DFT results

At the HSE level, AuZn₅ in P-62m (under biaxial strain of -1.5% in the (0001) plane) shows an average volume per atom of 14.8 Å^3/atom.
According to r²SCAN, Li₂MgSe₄Sn in I-4 has an average volume per atom of 25.8 Å^3/atom.
According to HSE, TiWGe2Si2 in F222 has an average volume per atom of 14.5 Å^3/atom.
According to SG4, LaMg in Cmcm has an average volume per atom of 29.9 Å^3/atom. In the lab, LaMg (Pm-3m) shows a volume of 31.05 Å³/atom (diffraction).
According to r²SCAN, CsGeS₂Se in P1 (remark: doubtful) has a harmonic mean of the directional hole effective masses of 2.305 m_0.
At the GGA-PBEsol level, KNaPbHgCl6 in R3 shows a harmonic mean of the directional hole effective masses of 0.928 m_0, an isotropic shear modulus μ (Hill approximation) of 6.18 GPa, a Young's modulus E in the Hill approximation of 17.21 GPa, a second-order elastic constant C11 of 36.76 GPa, a second-order elastic constant C12 of 24.92 GPa and a second-order elastic constant C13 of 21.46 GPa.
At the rev-vdW-DF2 level, 3R-TaS2 in R3m (+1% biaxial strain in the (0001) plane) shows a DOS near E_F (about ±0.2 eV) of 0.800 states/eV per atom, a ⟨v_F⟩ of 2.565 10⁵ m/s, a strain energy of 3.319 meV/atom and a ⟨σ_∥⟩ (tension positive) of 2.678 GPa.
According to LAK, GaAlNAs in P-4m2 (remark: doubtful: it includes the strain energy of another functional's geometry) has a formation energy of -0.43 eV atom⁻¹.
At the r2SCAN+D3(BJ) level, As₄Se₅ in P2₁/m (constrained to the As₄S₅ lattice) shows a lowest optical phonon frequency at Γ (imaginary shown as negative) of 24.77 cm⁻¹.
At the HSE level, As₂CdMgP₂Sn₂ in P1 shows a mean interatomic distance between cadmium and its 4 nearest neighbouring atoms of 2.624 Å.
According to r²SCAN, GeKO₅Ta in C2/c has a harmonic mean of the directional hole effective masses of 2.467 m_0.
According to GGA-PBEsol, KS₃Sn in P-1 has a total (electronic + ionic) dielectric constant of 11.1.